First-principles data

| Compound | Space group | Functional | Result | experiment |
|---|---|---|---|---|
| HfBeC | P6₃/mmc | r2SCAN meta-GGA | density 11.04 g/cm³; energy above competing phases 159 meV/atom; cohesive energy 6.52 eV/atom; states at Fermi level 0.10 per eV per atom | - |
| Mn3GaO6 | Ia-3 | r2SCAN meta-GGA | volume 10.3 Å³ per atom | - |
| 2H-WSe₂ | P6₃/mmc | HSE06 hybrid DFT | theoretical least direct gap 1.93 eV | smallest direct gap 1.69 eV (as the energy of the A exciton, extrapolated to 0 K, by reflectance contrast spectroscopy, on a flake 20 nm thick) |
| CuAl2AsSe2 | I-4m2 | r2SCAN meta-GGA | formation energy -0.70 eV per atom | - |
| Ca₂NiTiO₅ | P2₁/m | HSE06 hybrid DFT | theoretical least direct gap 3.56 eV | - |
| Sc₂TcCu | P4/mmm | r2SCAN meta-GGA | formation energy -0.25 eV per atom | - |
| ScGa₂Al (111) | P4/mmm | r2SCAN meta-GGA | surface energy 1.00 J/m² | - |
| WOsGe | F4̄3m | HSE06 hybrid DFT | theoretical least direct gap 1.42 eV; density 14.52 g/cm³; energy above competing phases 85 meV/atom | - |